{"formula": "ordered Hf0.5Ti0.5O2", "sg": "P-421m, No. 113", "case": "+0.8% biaxial strain in the (001) plane", "lab value": "Hf0.5Ti0.5O2 (orthorhombic, Pbcn): optical gap = 3.42 eV (film, annealed, indirect allowed transition, XPS Hf:Ti 0.38:0.62, optical absorption)", "xc": "HSE06 hybrid DFT", "calculated electronic band gap [eV]": 3.9}
{"formula": "C2H10N2OSe3W", "sg": "P21/c, No. 14", "case": "on the lattice of C2H10N2OS3W", "xc": "MN12-SX", "calculated electronic band gap [eV]": 2.8}
{"formula": "NiTiPt", "sg": "Imma, No. 74", "case": "at 4.5 GPa", "xc": "DFT (PBEsol)", "calculated electronic band gap [eV]": 0.0}
{"formula": "RuNb2Cr2N5", "sg": "Imm2, No. 44", "xc": "HSE06 hybrid DFT", "calculated electronic band gap [eV]": 0.0}
{"formula": "LiVSe2", "sg": "P-3m1, No. 164", "case": "at 4 GPa", "xc": "WC", "calculated electronic band gap [eV]": 0.0}
{"formula": "ordered K0.5Na0.5SrCl3", "sg": "R3, No. 146", "xc": "DFT (PBEsol)", "calculated electronic band gap [eV]": 5.3}
{"formula": "Fe12GaGe3", "sg": "Imm2, No. 44", "case": "spins alternating (010) planes", "xc": "r2SCAN meta-GGA", "calculated electronic band gap [eV]": 0.0}
{"formula": "C32H34N2O2Se2", "sg": "P-1, No. 2", "xc": "HSE06+D3(BJ)", "calculated electronic band gap [eV]": 1.1}
{"formula": "In4Ga3P5As2", "sg": "R3m, No. 160", "xc": "DFT (PBEsol)", "calculated electronic band gap [eV]": 0.0}
{"formula": "manganese disulfide", "sg": "P63mc, No. 186", "case": "spins up-up-down-down", "lab value": "MnS2 (Pa-3): band gap = 2.0 eV (approximate value quoted from Zhou et al.)", "xc": "rev-vdW-DF2", "calculated electronic band gap [eV]": 0.0}
{"formula": "Sn4GeS4Se6", "sg": "P3m1", "xc": "B3PW91", "calculated electronic band gap [eV]": 1.1}
{"formula": "Mg2SnCdSe4", "sg": "C2/m, No. 12", "xc": "evGW0@r2SCAN", "calculated electronic band gap [eV]": 1.0}
{"formula": "Ag2MgSiO4", "sg": "I-4, No. 82", "case": "at 2 GPa", "xc": "TASK", "calculated electronic band gap [eV]": 1.9}
{"formula": "ZrAgSb", "sg": "Pnma", "xc": "HSE06 hybrid DFT", "calculated electronic band gap [eV]": 0.0}
{"formula": "cadmium gallate spinel", "case": "at 4 GPa", "lab value": "CdGa2O4 (Fd-3m) at ambient pressure: band gap = 3.5 eV (powder, diffuse reflectance)", "xc": "optB88-vdW", "calculated electronic band gap [eV]": 1.9}
{"formula": "AlAu7", "sg": "P2/m", "xc": "r2SCAN meta-GGA", "calculated electronic band gap [eV]": 0.0}
{"formula": "Cd2SnS3", "sg": "C2/c", "xc": "DFT-LDA", "calculated electronic band gap [eV]": 0.0}
{"formula": "Ca2Rh", "sg": "I4/mcm, No. 140", "xc": "HISS", "calculated electronic band gap [eV]": 0.0}
{"formula": "KPbF3", "sg": "Pm-3m", "xc": "PBEsol+SOC", "calculated electronic band gap [eV]": 1.8}
{"formula": "fluorite-type cobalt disilicide", "sg": "Fm-3m, No. 225", "xc": "PBEsol+SOC", "calculated electronic band gap [eV]": 0.0}
{"formula": "LaHg2Al", "sg": "Fm-3m", "xc": "HSE06 hybrid DFT", "calculated electronic band gap [eV]": 0.0}
{"formula": "NbCo2", "sg": "P63/mmc, No. 194", "case": "-1% uniaxial strain along [0001]", "lab value": "unstrained NbCo2 (MgCu2 type, Fd-3m): band gap = 0 eV (a metal, no gap)", "xc": "HISS", "calculated electronic band gap [eV]": 0.0}
{"formula": "ordered Hg0.2Mg0.8S", "sg": "I-4, No. 82", "xc": "r2SCAN meta-GGA", "calculated electronic band gap [eV]": 2.9}
{"formula": "FePd6Sb", "sg": "P4/mmm", "case": "+3% biaxial strain in the (001) plane", "xc": "DFT (PBEsol)", "calculated electronic band gap [eV]": 0.0}